Simulation summary

ZnMgO2 (P-6m2), at a pressure of 4.5 GPa / HSE06@PBE / theoretical lowest direct band-gap energy E_dir 3.971 eV; vs experimental value: ZnMgO2 (alloy, P63mc): band gap = 4.5 eV (film)
ZnHgSe2 (I-42d) / r2SCAN+D3(BJ)-ATM / m_e* 0.05 m_0
Bi3GaIn2Cd3S3 (Cm) / BEEF-vdW / DOS within ~0.4 eV of E_F 0.091 states/eV per atom
Cd2SrBr6 (P-62m) / LAK (remark: doubtful) / reciprocal of the direction-averaged inverse hole effective mass 1.608 m_0
Mg2Pb3S5 (R-3m), +2% uniaxial strain along [1-100] / r2SCAN+rVV10 / volume per atom 22.8 A^3/atom
K3Cs3TeS2Se3 (R3) / DFT-r2SCAN / m_e* 0.45 m_0
VTl3SeS3 (R3m) / DFT-r2SCAN / ΔH_f -0.73 eV atom⁻¹
CsNaZn2Sb2 (P-3m1) / vdW-DF-cx / theoretical lowest direct band-gap energy E_dir 0.534 eV